First-principles data

formula	space group	system	method	remark	bulk modulus B_0 [GPa]	measured
BaMnF4	Cmc21	-	vdW-DF-cx	-	54	-
Al₂Mn₃O₁₂Si₃	Ia3̄d, no. 230	-	PET-OMat, Reuss's bound at 300 K, on a structure that the potential relaxed and DFT didn't	-	152	bulk modulus 178.8 GPa (spessartite, garnet, single crystal, 298 K, adiabatic, 95 mol% spessartite)
ClNaO₃	P2₁3, no. 198	using the r²SCAN-relaxed structure	RPA	on PBEsol's orbitals, and not r²SCAN's	32	bulk modulus 26 GPa (single crystal, 298 K, from single-crystal elastic constants)
cubic MnO₄V₂	-	-	PBE+U	-	158	-
LiGdF4	I41/a	-	GGA-PBE	-	74	bulk modulus 76 GPa (Birch-Murnaghan fit)
ε-FeSi	P213	-	revTPSS	-	247	bulk modulus 184.7 GPa (B20, powder, 300 K, X-ray diffraction in diamond anvil cell)
zinc-blende AlSb	-	-	r2SCAN0	-	60	bulk modulus 58 GPa (zincblende)
HgIn₂Te₄	I4̄2m, no. 121	lattice parameters and atomic positions from r2SCAN+rVV10	RPA	-	31	bulk modulus 29.9 GPa (defect stannite, single crystal, 77 K or room temperature, ultrasonic pulse superposition)
tetragonal zircon BiVO4	I41/amd	-	AM05	-	115	BiVO4 (C2/c): bulk modulus 150 GPa
ilmenite (FeO₃Ti)	-	-	GGA-PBEsol	-	202	bulk modulus 177 GPa (ilmenite, isothermal, K' fixed at 4, high-pressure X-ray diffraction)
rock-salt HLi	-	-	PET-MAD, Reuss's bound at 300 K, on a structure that the potential relaxed and DFT didn't	-	36	bulk modulus 31.67 GPa (single crystal, 298 K, natural Li isotopes, adiabatic)
tetragonal CaO₄W	-	-	AM05	-	76	bulk modulus 74 GPa (scheelite, powder, ADXRD in diamond-anvil cell)
cyanospinel C₄K₂N₄Zn	-	-	HSE06+D3	-	19	-
ThMn12-type Be₁₂Ti	-	-	PET-OMat, Reuss's bound at 300 K, on a structure that the potential relaxed and DFT didn't	-	112	bulk modulus 117 GPa
MgCr2O4	Cmcm	-	r2SCAN0	-	218	bulk modulus 185.4 GPa (with its pressure derivative fixed at 4, by x-ray diffraction under pressure)
zinc-blende AsGa	-	-	revTPSS	-	67	bulk modulus 76.9 GPa (extrapolated to 0 K)